- barium titanate (C2/m, No. 12), neutral vacancy on the O sublattice (V_O) (site 3 of 3), 30-atom simulation cell: r²SCAN calculated maximum bandgap in the neighbourhood of the Fermi energy 3.015 eV, calculated E_gap (HOMO-LUMO) 0.597 eV; vs experimental value: BaTiO3 (P4mm): band gap = 3.3 eV (n-type)
- KAgZrF6 (P312), Br substituting for F, 5.56% Br: GGA-PBEsol calculated maximum bandgap in the neighbourhood of the Fermi energy 3.138 eV, calculated E_gap (HOMO-LUMO) 3.138 eV
- Mg3Cd5S6Se2 (Cm, No. 8), neutral native Mg interstitial (Mg_i), 32-atom simulation cell: HSE calculated maximum bandgap in the neighbourhood of the Fermi energy 1.499 eV, calculated E_gap (HOMO-LUMO) 1.499 eV
- RaB2PbO6 (R-3, No. 148), Si substituting for B (Si_B), site fraction 1/8: DD-PBE0 calculated maximum bandgap in the neighbourhood of the Fermi energy 2.218 eV, calculated E_gap (HOMO-LUMO) 2.014 eV, total magnetization of the cell 1 μB, max. atomic spin moment ms 0.194 μB
- TiRuO3 (P21/m, No. 11), Sn substituting for Ti (Sn_Ti), site fraction 1/8: r2SCAN+D3(BJ) calculated maximum bandgap in the neighbourhood of the Fermi energy 0.882 eV, calculated E_gap (HOMO-LUMO) 0.882 eV
- Cd5Zn5S8Se2 (Cm, No. 8): vdW-DF3-opt2 calculated maximum bandgap in the neighbourhood of the Fermi energy 1.001 eV, calculated E_gap (HOMO-LUMO) 1.001 eV
- AgGaSSe (I212121): HSE calculated maximum bandgap in the neighbourhood of the Fermi energy 1.921 eV, calculated E_gap (HOMO-LUMO) 1.921 eV; vs experimental value: AgGaSSe (alloy, I-42d): band gap = 2.33 eV (nanostructure, UV-vis absorption edge extrapolation)
- Cs2Al2As2O9 (P-1, No. 2), Ge substituting for As (Ge_As), site fraction 1/4: r²SCAN calculated maximum bandgap in the neighbourhood of the Fermi energy 3.822 eV, calculated E_gap (HOMO-LUMO) 0.889 eV
- Zn4Se3Te (Amm2, No. 38), Sb substituting for Te (Sb_Te), site fraction 1/4: HSE calculated maximum bandgap in the neighbourhood of the Fermi energy 0.833 eV, calculated E_gap (HOMO-LUMO) 0.000 eV
- InGaAl4Sb6 (Pm, No. 6), neutral antisite Al on the In sublattice (Al_In), 48-atom simulation cell: HISS calculated maximum bandgap in the neighbourhood of the Fermi energy 1.664 eV, calculated E_gap (HOMO-LUMO) 1.664 eV
- In2Al6AsSb7 (P3m1, No. 156): HSE calculated maximum bandgap in the neighbourhood of the Fermi energy 0.606 eV, calculated E_gap (HOMO-LUMO) 0.606 eV
- Zr3TiO8 (Cmmm, No. 65), Bi substituting for Zr (Bi_Zr) (site 1 of 2), site fraction 1/6: GGA-PBEsol calculated maximum bandgap in the neighbourhood of the Fermi energy 1.298 eV, calculated E_gap (HOMO-LUMO) 0.000 eV
- MgZn3S2Te2 (P3m1, No. 156): DD-RSH-CAM calculated maximum bandgap in the neighbourhood of the Fermi energy 1.499 eV, calculated E_gap (HOMO-LUMO) 1.499 eV
- LiScTi2O6 (Pmc21, No. 26), Zn substituting for Li (Zn_Li), site fraction 1/4: HISS calculated maximum bandgap in the neighbourhood of the Fermi energy 4.320 eV, calculated E_gap (HOMO-LUMO) 0.647 eV, total magnetization of the cell 1 μB, max. atomic spin moment ms 0.355 μB
- MgSn2O3 (Pmmn, No. 59), neutral vacancy on the Sn sublattice (V_Sn), 24-atom simulation cell: DD-r2SCANH (remark: doubtful) calculated maximum bandgap in the neighbourhood of the Fermi energy 0.456 eV, calculated E_gap (HOMO-LUMO) 0.456 eV
- InGa5Al2N8 (P-42m, No. 111), neutral native Al interstitial (Al_i), 32-atom simulation cell: HSE calculated maximum bandgap in the neighbourhood of the Fermi energy 1.569 eV, calculated E_gap (HOMO-LUMO) 0.000 eV
- thortveitite-type indium germanate (C2/m, No. 12), Rh substituting for In (Rh_In), site fraction 1/6: HSE calculated maximum bandgap in the neighbourhood of the Fermi energy 2.851 eV, calculated E_gap (HOMO-LUMO) 2.851 eV; vs experimental value: undoped In2Ge2O7 (C2/m): band gap = 4.43 eV
- tetragonal WO3 (P4/ncc), Cd substituting for W, 1 in 8: HSE (remark: doubtful: the moment doesn't fit the electron count, so bands are partly filled on this k-mesh) calculated maximum bandgap in the neighbourhood of the Fermi energy 1.085 eV, calculated E_gap (HOMO-LUMO) 0.000 eV, total magnetization of the cell 1 μB, max. atomic spin moment ms 1.036 μB; vs experimental value: WO3 (P21/c): band gap = 2.7 eV (n-type)
- CsC (Pnma, No. 62): HSE calculated maximum bandgap in the neighbourhood of the Fermi energy 4.295 eV, calculated E_gap (HOMO-LUMO) 4.295 eV
- Cd2Hg2Se3Te (P3m1, No. 156), neutral vacancy on the Hg sublattice (V_Hg) (next to 4 Se), 32-atom simulation cell: HSE calculated maximum bandgap in the neighbourhood of the Fermi energy 0.657 eV, calculated E_gap (HOMO-LUMO) 0.000 eV
- Ca4Bi2O (I4/mmm), Ge substituting for Bi, 1 in 10: HSE calculated maximum bandgap in the neighbourhood of the Fermi energy 1.320 eV, calculated E_gap (HOMO-LUMO) 0.000 eV
- RbCl2F (Cm, No. 8), O substituting for F (O_F), site fraction 1/9: HSE (remark: doubtful) calculated maximum bandgap in the neighbourhood of the Fermi energy 2.046 eV
- copper sulfate, neutral vacancy on the O sublattice (V_O) (2-fold site) in a sheet, 24-atom simulation cell: HSEsol (remark: doubtful) calculated maximum bandgap in the neighbourhood of the Fermi energy 2.627 eV
- iridium diphosphide (P21/c, No. 14): LDA calculated maximum bandgap in the neighbourhood of the Fermi energy 0.721 eV, calculated E_gap (HOMO-LUMO) 0.721 eV; vs experimental value: optical gap = 1.0 eV (arsenopyrite, powder, 295 K, approximate, diffuse reflectance)